LiCuPbN2 (P-4m2, #115), at 4 GPa
functional: revPBE
remark: doubtful
electronic DOS in a window of about ±0.2 eV centered on the Fermi energy: 0.135 states/eV per atom

Cd2GeZnSe4 (Amm2), at 6 GPa
functional: PBE+D3(BJ)
electronic DOS in a window of about ±0.2 eV centered on the Fermi energy: 0.144 states/eV per atom

Co2Cu (I4/mcm, #140)
functional: DFT-PBEsol
electronic DOS in a window of about ±0.2 eV centered on the Fermi energy: 1.107 states/eV per atom
spin polarization around the Fermi energy: -70.36 %
maximum site-projected spin moment: 1.699 μ_B

PbGe (F-43m, #216), on the lattice of SnGe
functional: AM05
electronic DOS in a window of about ±0.2 eV centered on the Fermi energy: 0.123 states/eV per atom

TiNbSiGe (Pmm2, #25), -1% biaxial strain in the (001) plane
functional: r2SCAN+rVV10
electronic DOS in a window of about ±0.2 eV centered on the Fermi energy: 0.473 states/eV per atom

ordered Si0.125Ge0.875 (Cm, #8), +1% biaxial strain in the (010) plane
functional: GFN1-xTB (tight binding)
electronic DOS in a window of about ±0.2 eV centered on the Fermi energy: 0.042 states/eV per atom
E_strain: 1.988 meV atom⁻¹
mean biaxial stress (tension positive): 1.313 GPa

Sr2NbTiO6 (P4/mmm, #123), +2% uniaxial strain along [001]
functional: r2SCAN+SOC
electronic DOS in a window of about ±0.2 eV centered on the Fermi energy: 0.208 states/eV per atom

LaZn2 (P6/mmm, #191)
functional: WC
electronic DOS in a window of about ±0.2 eV centered on the Fermi energy: 0.825 states/eV per atom
avg. Fermi velocity vF: 4.035 10⁵ m/s

CuMg4As3 (P-6m2, #187), at 6 GPa
functional: DFT-r2SCAN
electronic DOS in a window of about ±0.2 eV centered on the Fermi energy: 0.227 states/eV per atom

WMo2Al (Ama2, #40), -2.4% uniaxial strain along [001]
functional: DFT-PBEsol
electronic DOS in a window of about ±0.2 eV centered on the Fermi energy: 0.433 states/eV per atom
E_strain: 9.063 meV atom⁻¹
σ_uniaxial (tensile > 0): -8.114 GPa

manganese(II) telluride (P6_3/mmc, #194), -1.5% biaxial strain in the (0001) plane
functional: DFT-PBE
remark: doubtful: the result may owe much to the strain of another method's geometry
electronic DOS in a window of about ±0.2 eV centered on the Fermi energy: 0.370 states/eV per atom
avg. Fermi velocity vF: 3.083 10⁵ m/s
maximum site-projected spin moment: 3.676 μ_B
expt.: MnTe (P63/mmc): ordered moment = 4.62 μB (for Mn, at 2 K, by neutron diffraction, on a single crystal)

ZrNb2N3 (Immm, #71), -2.4% biaxial strain in the (100) plane
functional: BLYP
electronic DOS in a window of about ±0.2 eV centered on the Fermi energy: 0.391 states/eV per atom
E_strain: 21.70 meV atom⁻¹
mean biaxial stress (tension positive): -12.08 GPa

NbWSi4 (Cmmm)
functional: DFT-r2SCAN
electronic DOS in a window of about ±0.2 eV centered on the Fermi energy: 0.243 states/eV per atom

IrPdGe2 (P2_1, #4)
functional: DFT-PBE
electronic DOS in a window of about ±0.2 eV centered on the Fermi energy: 0.571 states/eV per atom

fluorite-type PtSn2
functional: MS2
electronic DOS in a window of about ±0.2 eV centered on the Fermi energy: 0.329 states/eV per atom

HfNbS4, free-standing 2D crystal, +2% biaxial strain in its plane
functional: DFT (LDA)
electronic DOS in a window of about ±0.2 eV centered on the Fermi energy: 0.489 states/eV per atom

Mg4Bi2Se (P4/mmm, #123)
functional: DFT (LDA)
electronic DOS in a window of about ±0.2 eV centered on the Fermi energy: 0.373 states/eV per atom

cadmium titanium oxide (Pm-3m, #221), on the lattice of CdZrO3
functional: DFT-PBE
electronic DOS in a window of about ±0.2 eV centered on the Fermi energy: 0.056 states/eV per atom

Ba2PbSnO6 (P4/mmm)
functional: DFT-r2SCAN
remark: doubtful
electronic DOS in a window of about ±0.2 eV centered on the Fermi energy: 0.021 states/eV per atom

CaTiO2Te (P3m1, #156), +4.5% shear strain between [0001] and [1-100]
functional: BLYP
electronic DOS in a window of about ±0.2 eV centered on the Fermi energy: 0.227 states/eV per atom

CsAg2SbTe4 (I-42m)
functional: DFT (LDA)
remark: doubtful
electronic DOS in a window of about ±0.2 eV centered on the Fermi energy: 0.149 states/eV per atom

copper antimony disulfide (R3m, #160)
functional: optB88-vdW
electronic DOS in a window of about ±0.2 eV centered on the Fermi energy: 0.554 states/eV per atom
avg. Fermi velocity vF: 4.272 10⁵ m/s

Pb2NbZrO6 (P4/mmm, #123)
functional: DFT-PBEsol
electronic DOS in a window of about ±0.2 eV centered on the Fermi energy: 0.438 states/eV per atom

KPtS6I (P312, #149)
functional: DFT-PBE
electronic DOS in a window of about ±0.2 eV centered on the Fermi energy: 0.825 states/eV per atom

NiO (Fm-3m)
functional: PW91
remark: doubtful
electronic DOS in a window of about ±0.2 eV centered on the Fermi energy: 0.951 states/eV per atom
avg. Fermi velocity vF: 4.083 10⁵ m/s

InBP2 (P3m1, #156), +3% uniaxial strain along [0001]
functional: MS2
electronic DOS in a window of about ±0.2 eV centered on the Fermi energy: 0.085 states/eV per atom

Li2CuBi (Fm-3m), at 8 GPa
functional: DFT (LDA)
electronic DOS in a window of about ±0.2 eV centered on the Fermi energy: 0.295 states/eV per atom
avg. Fermi velocity vF: 7.926 10⁵ m/s

ordered MgSnS0.5Te1.5 (Pmmm, #47), +3% biaxial strain in the (001) plane
functional: DFT-PBE
electronic DOS in a window of about ±0.2 eV centered on the Fermi energy: 0.093 states/eV per atom

MoReS4 (P-6m2), at 2 GPa
functional: rev-vdW-DF2
electronic DOS in a window of about ±0.2 eV centered on the Fermi energy: 0.564 states/eV per atom
maximum site-projected spin moment: 0.000 μ_B

TiMoIr4 (F-43m)
functional: DFT-PBEsol
electronic DOS in a window of about ±0.2 eV centered on the Fermi energy: 1.305 states/eV per atom

B1-molybdenum mononitride (Fm-3m, #225)
functional: WC
electronic DOS in a window of about ±0.2 eV centered on the Fermi energy: 0.805 states/eV per atom
avg. Fermi velocity vF: 6.374 10⁵ m/s

PdAuSn8 (C222), -1.5% biaxial strain in the (001) plane
functional: WC
remark: doubtful
electronic DOS in a window of about ±0.2 eV centered on the Fermi energy: 0.427 states/eV per atom